PET-OMATPES (a learned potential that was trained on r2SCAN), at its own relaxed structure and not DFT's predicts that CdSiO3 (P21/c) has an average volume per atom of 12.8 Å3/atom. Experimentally, it has a volume of 12.62 Å³/atom (293 K, diffraction).
r2SCANh predicts that the yttrium iron boride Y₂Fe₁₄B (P4₂/mnm, #136) has an average volume per atom of 13.8 Å3/atom. In the lab, it shows a volume of 13.54 Å³/atom (diffraction).
PBE+D3 predicts that intermetallic YCu₂ (Imma, #74) has an average volume per atom of 17.1 Å3/atom. As measured, YCu2 (Imma) has a volume of 18.07 Å³/atom (diffraction).
DFT-r2SCAN gives rocksalt europium monoselenide an average volume per atom of 28.5 Å3/atom. Measurements on EuSe (Fm-3m) find a volume of 29.66 Å³/atom (diffraction).
AM05 predicts that intermetallic NbCo₃ (P6₃mc, #186) has an average volume per atom of 11.8 Å3/atom.
r2SCAN+D3 gives Ba(IO₃)₂·H₂O (C2/c, #15) an average volume per atom of 14.7 Å3/atom. In experiments on it, the volume is 14.91 Å³/atom (diffraction).
revTPSS gives iridium(IV) oxide (P4₂/mnm, #136) an average volume per atom of 10.7 Å3/atom. Measurements on it find a volume of 10.68 Å³/atom (diffraction).
rVV10 gives AlCl3 (C2/m) an average volume per atom of 22.4 Å3/atom. Measurements on it find a volume of 22.09 Å³/atom (diffraction).
r2SCAN-L gives the potassium copper gallium selenide K₂CuGa₃Se₆ (C2/c, #15) an average volume per atom of 26.4 Å3/atom. In the lab, K2CuGa3Se6 (C2/c) shows a volume of 26.18 Å³/atom (293 K, diffraction).
SCAN predicts that K3SbS4 (Cmc21) has an average volume per atom of 29.0 Å3/atom. In the lab, it shows a volume of 29.12 Å³/atom (diffraction).
r2SCAN+rVV10 predicts that Nb5Si3 (I4/mcm) has an average volume per atom of 16.0 Å3/atom. In experiments on it, the volume is 16.03 Å³/atom (diffraction).
r2SCAN+D4 predicts that diiridium trisulfide (Pbcn, #60) has an average volume per atom of 15.7 Å3/atom.
B3LYP gives rock-salt KCl (Fm-3m) an average volume per atom of 32.8 Å3/atom. In the lab, it shows a volume of 31.15 Å³/atom (diffraction).
r2SCAN0 predicts that iseite (Mn₂Mo₃O₈) has an average volume per atom of 11.3 Å3/atom. Measurements on Mn2Mo3O8 (P63mc) find a volume of 11.48 Å³/atom (293 K, diffraction).
HSE06+D3 predicts that AuCu3-type LuPt₃ has an average volume per atom of 15.8 Å3/atom. When it is measured, the volume is 16.33 Å³/atom (diffraction).
DFT-PBEsol predicts that CsYHgSe3 (Cmcm) has an average volume per atom of 30.4 Å3/atom. Experiment gives it a volume of 30.65 Å³/atom (153 K, diffraction).
r2SCANh predicts that diphosphorus pentaselenide (P2₁/c, #14) has an average volume per atom of 29.4 Å3/atom. As measured, it has a volume of 26.97 Å³/atom (295 K, diffraction).
LAK gives C15 LuAl₂ an average volume per atom of 19.3 Å3/atom.
AM05 gives tricadmium diarsenide (I4₁/acd, #142) an average volume per atom of 25.4 Å3/atom. In experiments on it, the volume is 25.36 Å³/atom (100 K, diffraction).
SCAN predicts that wolframite-type MgWO4 (P2/c) has an average volume per atom of 10.8 Å3/atom. As measured, it has a volume of 11.00 Å³/atom (diffraction).
revPBE gives the lutetium germanide Lu₅Ge₃ (P6₃/mcm, #193) an average volume per atom of 23.7 Å3/atom.
DFT-r2SCAN gives silver metaantimonate (Fd-3m, #227) an average volume per atom of 13.6 Å3/atom. Experiment gives AgSbO3 (Fd-3m) a volume of 13.44 Å³/atom (298 K, diffraction).
revPBE predicts that chalcanthite (CuSO₄·5H₂O) (remark: it relaxed far from the starting structure) has an average volume per atom of 11.4 Å3/atom. Experimentally, it has a volume of 8.55 Å³/atom (295 K, diffraction).
B3LYP gives SrIn2O4 (Pnma) an average volume per atom of 13.7 Å3/atom. Experiment gives it a volume of 13.10 Å³/atom (diffraction).
r2SCAN0 gives K3Mo10O30 (C2/m) an average volume per atom of 14.0 Å3/atom. In the lab, it shows a volume of 14.08 Å³/atom (diffraction).
BLYP predicts that NaBaP₃O₉ (P2₁2₁2₁, #19) has an average volume per atom of 15.3 Å3/atom. When it is measured, the volume is 14.02 Å³/atom (diffraction).
optB86b-vdW gives perovskite potassium trifluorocobaltate(II) an average volume per atom of 13.4 Å3/atom. When KCoF3 (Pm-3m) is measured, the volume is 13.49 Å³/atom (diffraction).
MS2 predicts that karelianite (divanadium trioxide) has an average volume per atom of 10.1 Å3/atom. Measurements on V2O3 (R-3c) find a volume of 9.91 Å³/atom (diffraction).
r2SCAN+D3 gives La₄FeSb₂S₁₀ (Pbcm, #57) an average volume per atom of 22.3 Å3/atom. Measurements on La4FeSb2S10 (Pbcm) find a volume of 22.43 Å³/atom (293 K, diffraction).
PBE0 predicts that 6H-perovskite Ba₃ZnSb₂O₉ has an average volume per atom of 14.4 Å3/atom. Experimentally, it has a volume of 14.29 Å³/atom (diffraction).
rVV10 predicts that NaGe₃P₃ (Pmc2₁, #26) has an average volume per atom of 23.1 Å3/atom. In experiments on it, the volume is 22.51 Å³/atom (93 K, diffraction).
BEEF-vdW predicts that YBCO (Ba2YCu3O7) has an average volume per atom of 13.9 Å3/atom. Measurements on it find a volume of 13.28 Å³/atom (diffraction).